Simulation summary

With PET-OMat-S (machine-learned potential), we obtain for Pt3NiGeSi3 (space group Pm) a formation energy of -0.56 eV/atom.
Calculations on Cd5SSe4 (space group #160) with DFT-LDA (remark: without LO-TO splitting) yield a highest zone-center phonon frequency of 282 cm-1.
With DFT (PBE), we obtain for LiCuS (space group #194) (remark: without LO-TO splitting) a highest zone-center phonon frequency of 347 cm-1.
With DFT (PBEsol), we obtain for potassium monoferrite (space group #227) (remark: not the ground state) a net magnetic moment of 0.70 μB/atom.
Calculations on Pt3Ni3GeSi2 (space group P-6) with DFT-LDA yield a computed band gap of 0.00 eV.
With HSE03, we obtain for YScInN3 (space group #107) ((100) biaxial strain, ε = +2%) a computed smallest direct gap of 1.474 eV.
With DFT (PBE), we obtain for LaIrSi3 (space group #107) a volume of 18.3 Å³/atom. As measured, it has a volume of 17.99 Å³/atom (diffraction).
Calculations on MgZn3O4 (space group #38) (+2.25% strain applied along the [001] axis) with DFT (PBE) yield an energy relative to the unstrained cell of 2.196 meV/atom and a uniaxial stress, positive in tension of 2.585 GPa.
Calculations on AuCo3Sn4 (space group #12) with PET-OMat-S (machine-learned potential) yield a bulk modulus of 107 GPa.
With DFT-LDA, we obtain for Hf4TiN5 (space group I4/mmm) (-0.5% biaxial strain in the (001) plane) a volume of 10.7 Å³/atom.
With SevenNet-l3i5 (machine-learned potential), we obtain for Ga8P7As (space group #146) ((0001) biaxial strain, ε = +1%) a volume of 19.7 Å³/atom.
Calculations on NiAl5 (space group #12) (-1.5% strain applied along the [100] axis) with EAM (force field) yield a volume of 14.7 Å³/atom.
Calculations on RhCo3 (space group #187) with rSCAN (remark: doubtful: it includes the strain energy of another functional's geometry) yield a formation energy of 0.04 eV/atom.
Calculations on TiSi2C3 (space group P3m1) (-4.5% biaxial strain in the (0001) plane) with DFT (PBEsol) yield a volume of 10.4 Å³/atom.
With DFT (PBE), we obtain for calcium boride (space group #221) a formation energy of -0.41 eV/atom. As measured, it has a formation enthalpy of -28.6 kcal/mol (298 K).
With SCAN, we obtain for Sc2GaN3 (space group #164) ((0001) biaxial strain, ε = -0.5%) a computed smallest direct gap of 2.450 eV.
Calculations on an isolated sheet of SnPtS2Se2 (in-plane εxx = εyy = +0.8%) with PET-OMAD-S (machine-learned potential) yield an energy relative to the unstrained cell of 1.320 meV/atom and a mean in-plane stress, positive in tension of 0.675 N/m.
Calculations on Ba2ZrNbO6 (space group #123) with SevenNet-l3i5 (machine-learned potential) yield a shear modulus (Hill average) of 74.08 GPa, a Young's modulus (Hill average) of 191.4 GPa, an elastic constant C11 of 248.8 GPa, an elastic constant C12 of 124.4 GPa, an elastic constant C13 of 87.26 GPa and an elastic constant C33 of 282.5 GPa.
With DFT (PBE), we obtain for rock-salt tin antimonide (-1% strain applied along the [111] axis) (remark: doubtful) a uniaxial stress, positive in tension of -0.489 GPa.
With DFT (PBE), we obtain for GaAlNP (space group Pmm2) (-0.75% uniaxial strain along [100]) (remark: doubtful) a density of states within about 0.2 eV of the Fermi level of 0.047 states/eV per atom.
Calculations on GeBrI (space group #156) with optB88-vdW yield a volume of 33.5 Å³/atom.
With DFT (PBE), we obtain for Ga2AlAs3 (space group #44) a formation energy of -0.39 eV/atom.
Calculations on B3 aluminium arsenide (-3% strain applied along the [111] axis) with DFT (PBE) yield a lowest optical phonon at the zone centre (negative if imaginary) of 349.8 cm⁻¹ and a mean electronic relative permittivity of 9.473. Experiment gives unstrained AlAs (zincblende, F-43m) an electronic permittivity of 8.16.
Calculations on a sheet of WMoSeTe3 with r2SCAN+rVV10 (remark: doubtful) yield an electron affinity of 3.70 eV.